When tetragonal Sc2FeIr9 (space group P4/mmm, #123) is calculated with r2SCAN, the max. atomic-sphere spin moment ms is 3.22 Bohr magnetons. When orthorhombic LiRu2O4 (space group Pnma, #62) is calculated with r2SCAN, the max. atomic-sphere spin moment ms is 0.43 Bohr magnetons and the stabilization energy of the best altermagnetic state over the best competing magnetic state is -11 meV per magnetic atom. We ran r2SCAN+U+rVV10 on monoclinic MoSBr3 (space group C2/c, #15) and found that its max. atomic-sphere spin moment ms is 1.49 Bohr magnetons and its stabilization energy of the best altermagnetic state over the best competing magnetic state is -0.8 meV per magnetic atom. We ran r2SCAN on EuPdIn (space group P-62m) and found that its max. atomic-sphere spin moment ms is 6.78 Bohr magnetons. We ran r2SCAN on orthorhombic La3Fe (space group Pnma, #62) and found that its max. atomic-sphere spin moment ms is 1.90 Bohr magnetons, its splitting between spin-up and spin-down bands averaged over the top 1 eV of filled states is 0.035 eV, its mean spin-splitting energy over the first 1 eV of the unoccupied bands is 0.036 eV, its largest transport spin polarization is 15 % and its stabilization energy of the best altermagnetic state over the best competing magnetic state is 3.1 meV per magnetic atom. We ran r2SCAN on monoclinic V4Cr3 (space group Cm, #8) and found that its max. atomic-sphere spin moment ms is 1.64 Bohr magnetons. As measured, MnGa4 (Im-3m) has an ordered moment of 0.8 μB (cubic PtHg4 type, for Mn, 1.5 K, neutron powder diffraction). We ran r2SCAN on cubic MnGa4 (space group Im-3m, #229) and found that its max. atomic-sphere spin moment ms is 1.90 Bohr magnetons. We ran r2SCAN+rVV10 on monoclinic CoInTiTe3 (space group P21/m, #11) and found that its max. atomic-sphere spin moment ms is 1.80 Bohr magnetons. We ran r2SCAN on monoclinic SrFe2Ge2 (space group C2/m, #12) and found that its max. atomic-sphere spin moment ms is 2.77 Bohr magnetons. When rhombohedral Ga2AlCrO6 (space group R3, #146) is calculated with r2SCAN+U, the max. atomic-sphere spin moment ms is 2.43 Bohr magnetons. When monoclinic TiV5 (space group C2/m, #12) is calculated with r2SCAN, the max. atomic-sphere spin moment ms is 1.57 Bohr magnetons. When cubic Rb2PaUSe6 (space group Fm-3m, #225) is calculated with r2SCAN+rVV10, the max. atomic-sphere spin moment ms is 1.28 Bohr magnetons. We ran r2SCAN+U on iron metagermanate clinopyroxene (space group C2/c, #15) and found that its max. atomic-sphere spin moment ms is 3.49 Bohr magnetons. We ran r2SCAN+U on monoclinic Ca2ZrVO6 (space group C2/m, #12) and found that its max. atomic-sphere spin moment ms is 0.78 Bohr magnetons. When orthorhombic Ti2VSn (space group Ama2, #40) is calculated with r2SCAN, the max. atomic-sphere spin moment ms is 1.81 Bohr magnetons and the stabilization energy of the best altermagnetic state over the best competing magnetic state is -114 meV per magnetic atom. We ran r2SCAN+U on orthorhombic Sr2MnTiO5 (space group Ima2, #46) and found that its max. atomic-sphere spin moment ms is 3.93 Bohr magnetons and its stabilization energy of the best altermagnetic state over the best competing magnetic state is -2.6 meV per magnetic atom. When monoclinic Cs2Cu2USe4 (space group C2/m, #12) is calculated with r2SCAN+rVV10, the max. atomic-sphere spin moment ms is 2.05 Bohr magnetons. When monoclinic Li2CaNpSe4 (space group P2/m, #10) is calculated with r2SCAN, the max. atomic-sphere spin moment ms is 3.06 Bohr magnetons. We ran r2SCAN on hexagonal ScCoP (space group P-62m, #189) and found that its max. atomic-sphere spin moment ms is 1.12 Bohr magnetons. When monoclinic Sc5MoN6 (space group C2/m, #12) is calculated with r2SCAN, the max. atomic-sphere spin moment ms is 1.17 Bohr magnetons. When orthorhombic Bi2CoRuO8 (space group Cmmm, #65) is calculated with r2SCAN+U, the max. atomic-sphere spin moment ms is 2.51 Bohr magnetons. We ran r2SCAN+rVV10 on orthorhombic FrAcMnSe3 (space group Cmcm, #63) and found that its max. atomic-sphere spin moment ms is 4.21 Bohr magnetons. When monoclinic Li2NpS3 (space group C2/m, #12) is calculated with r2SCAN, the max. atomic-sphere spin moment ms is 2.91 Bohr magnetons. We ran r2SCAN+U+rVV10 on monoclinic In2V3Cl8 (space group C2/m, #12) and found that its max. atomic-sphere spin moment ms is 2.47 Bohr magnetons.